Calculations on tetragonal Si$_{2}$C$_{3}$ (I-4m2) (at 5 GPa) with DD-r²SCANH yield a calculated direct band gap of 2.818 eV.
Calculations on rhombohedral MgBi$_{2}$HfO$_{6}$ (R3) (+1.5% shear strain between [11-20] and [0001]) with DD-RSH-CAM yield a calculated direct band gap of 5.373 eV.
With r²SCAN+D3(BJ), we obtain for rhombohedral ZrO$_{2}$ (R-3m) a calculated direct band gap of 4.630 eV. As measured, ZrO2 (monoclinic, P21/c) has a smallest direct gap of 5.3 eV (electron energy loss spectroscopy).
With HSE, we obtain for rhombohedral ZnHfO$_{3}$ (R3c) a calculated direct band gap of 5.387 eV.
With DD-RSH-CAM, we obtain for cubic SnO$_{2}$ (Pa-3) (-0.5% uniaxial strain along [111]) a calculated direct band gap of 3.862 eV. As measured, SnO2 (P42/mnm) has a band gap of 3.5 eV (n-type electrode).
With r²SCAN, we obtain for wurtzite CdSe (P63mc) (-0.8% biaxial strain in the (11-20) plane) a calculated direct band gap of 1.091 eV. In the lab, unstrained CdSe (hexagonal, P63mc) shows a band gap of 1.74 eV.
With HSE, we obtain for trigonal HgZn$_{5}$S$_{3}$Se$_{3}$ (P3m1) a calculated direct band gap of 1.833 eV.
Calculations on orthorhombic GaAlNP (P222$_{1}$) with HSE (remark: doubtful) yield a calculated direct band gap of 0.372 eV.
With GW (G₀W₀@r²SCAN), we obtain for cubic Cs2F6InRb (Fm-3m) a calculated direct band gap of 9.469 eV.
Calculations on trigonal Sr$_{3}$As$_{2}$ (P-3m1) with GGA-PBEsol yield a calculated direct band gap of 0.742 eV.
With AM05, we obtain for rhombohedral Ga$_{4}$AlBN$_{6}$ (R3) (at 8 GPa) a calculated direct band gap of 3.041 eV.
With HSE, we obtain for hexagonal Li$_{3}$Sb (P6$_{3}$/mmc) a calculated direct band gap of 2.473 eV. Experiment gives Li3Sb (Fm-3m) a smallest direct gap of 3.1 eV (film, optical).
Calculations on monoclinic Ta$_{2}$O$_{5}$ (C2/m) with GGA-PBEsol yield a calculated direct band gap of 3.298 eV. As measured, Ta2O5 (Amm2) has a band gap of 4.0 eV (powder, diffuse reflectance).
With HSE, we obtain for Sr2Ca2Mg2AsP3 (Cm) a calculated direct band gap of 2.045 eV.
With SCAN+rVV10, we obtain for Rb2ScO6Cl (Fm-3m) a calculated direct band gap of 0.610 eV.
Calculations on In3AlS6 (Cm) with HSE06+D3 yield a calculated direct band gap of 2.004 eV.
With rVV10, we obtain for LiSr2AgO4 (P4/mmm) (+3% uniaxial strain along [001]) a calculated direct band gap of 0.639 eV.
Calculations on rhombohedral VFe$_{4}$AlSi$_{2}$ (R-3m) with HISS yield a calculated direct band gap of 2.217 eV, a shear modulus (VRH average) of 213.7 GPa, an E$_{VRH}$ of 515.3 GPa, a C11 of 580.2 GPa, a C12 of 152.2 GPa and a C13 of 145.4 GPa.
Calculations on Cd5MgSe3Te3 (P3m1) with r²SCAN+D4 yield a calculated direct band gap of 0.771 eV.
Calculations on hexagonal Mg$_{2}$CaBN$_{3}$ (P6$_{3}$/mmc) with rSCAN (remark: doubtful: the gap is so narrow that the bands may be crossed or inverted) yield a calculated direct band gap of 1.113 eV.
Calculations on rhombohedral ordered Ge$_{0.25}$Si$_{0.75}$ (R-3) (-0.5% uniaxial strain along [0001]) with HSE (remark: doubtful) yield a calculated direct band gap of 0.391 eV.
With HSE12, we obtain for monoclinic MgWS$_{4}$ (C2/c) a calculated direct band gap of 1.656 eV.
With HLE17, we obtain for rhombohedral B$_{2}$PSb (R3m) (+3% biaxial strain in the (11-20) plane) a calculated direct band gap of 1.251 eV.
With GGA-PBEsol, we obtain for tetragonal LaSi$_{2}$NbO$_{8}$ (I-4m2) (on the lattice of YSi2NbO8) a calculated direct band gap of 2.494 eV.